We ran PBEsol on paraelectric lithium tantalate (+4.5% equibiaxial strain in (0001), other strain components zero) (remark: doubtful: two programs disagree under PBEsol) and found that its energy relative to the unstrained cell is 39.41 meV/atom.
When HfPtS4 [C2/m] is calculated with rVV10, the volume is 21.3 Å³ per atom.
When α-lithium aluminate (-1.5% axial strain in the [0001] direction) is calculated with RPBE, the calculated smallest direct gap is 6.146 eV.
We ran revTPSS on CaMgS2 [P4/mmm] and found that its hole mass (harmonic mean over directions) is 0.467 m_e.
When GeSi3 [P3m1] (-1.5% biaxial strain in the (0001) plane) is calculated with r2SCAN, the volume is 20.2 Å³ per atom.
When AlAsIn2Sb2 [F222] (under biaxial strain of -1.5% in the (001) plane) is calculated with TPSS (remark: doubtful), the energy relative to the unstrained cell is 4.100 meV/atom.
We ran PET-OMat-S (machine-learned potential) on CCrNbSi [R3m] (at a pressure of 6 GPa) and found that its volume is 12.3 Å³ per atom.
When rock-salt HfN [Fm-3m] (at 4.5 GPa) is calculated with PBE, the calculated band gap is 0.00 eV. As measured, HfN (Fm-3m) at ambient pressure has a band gap of 0 eV (a metal, no gap).
When N2TiZr [P-6m2] is calculated with r²SCAN+SOC, the formation energy is -1.80 eV per atom.
When Al2GaInSb4 [Pm] is calculated with PBE, the mean distance from the Sb site to its 4 nearest neighbours is 2.740 Å.
We ran revTPSS on Cu3AsSe4 [I-42m] (+2% biaxial strain in the (001) plane) and found that its density of states within about 0.2 eV of the Fermi level is 0.298 states/eV per atom.
We ran GFN1-xTB (tight binding) on Ti4C3N [Pm-3m] (-1.5% uniaxial strain along [001]) (remark: without LO-TO splitting) and found that its highest zone-center phonon is 577 cm⁻¹.
We ran r²SCAN+rVV10 on AlGaN2 [P3m1] (under biaxial strain of -3% in the (11-20) plane) (remark: without LO-TO splitting) and found that its highest zone-center phonon is 763 cm⁻¹.
When ZrSiTe [P4/nmm] (-3% uniaxial strain along [110], other dimensions held) is calculated with PBE+D3(BJ), the mean distance to the nearest neighbour is 2.712 Å, the shortest distance from Si to its first shell of neighbours is 2.532 Å and the longest distance from Si to its first shell of neighbours is 2.777 Å.
We ran PBEsol on niobium diarsenide (NbAs2) [C2/m] and found that its shortest distance from As to its first shell of neighbours is 2.452 Å and its longest distance from As to its first shell of neighbours is 3.046 Å.
We ran r2SCAN on BiO6Sr2Ta [Pmm2] (at a pressure of 6 GPa) (remark: doubtful) and found that its electron effective mass is 1.30 electron masses.
When InNaTe2 [I4/mcm] (at a pressure of 2 GPa) is calculated with r2SCAN, the lattice constant a is 8.138 Å, the lattice constant c is 7.126 Å, the density is 5.532 g/cm³, the mean distance to the nearest neighbour is 2.970 Å, the shortest distance from Na to its first shell of neighbours is 3.457 Å and the longest distance from Na to its first shell of neighbours is 3.563 Å. As measured, InNaTe2 (I4/mcm) at ambient pressure has a = 8.33 Å.
When CoCu [P-6m2] is calculated with revTPSS, the magnetic moment is 0.79 μB per atom.
When hexagonal-diamond Ge [P63/mmc] (+3.6% biaxial strain in the (0001) plane) is calculated with rev-vdW-DF2, the lowest optical phonon at the zone centre (negative if imaginary) is 46.26 cm⁻¹.
When manganese aluminum boride MAB phase [Cmmm] (-2.4% axial strain in the [100] direction) is calculated with PBE, the longest distance from B to its first shell of neighbours is 1.733 Å and the mean transverse strain is 0.915 %.
When GeRu [Pm-3m] is calculated with PBE, the volume is 14.0 Å³ per atom.
We ran LDA on lithium orthoantimonate (Li3SbO4) [Pmn2_1] and found that its calculated smallest direct gap is 2.696 eV.
When HfO8Zr3 [Amm2] is calculated with HSE06@PBE, the calculated band gap is 6.16 eV.
We ran PBE on GeO4Si [Cmmm] (+2% axial strain in the [010] direction) and found that its energy relative to the unstrained cell is 4.447 meV/atom and its uniaxial stress, positive in tension is 7.805 GPa.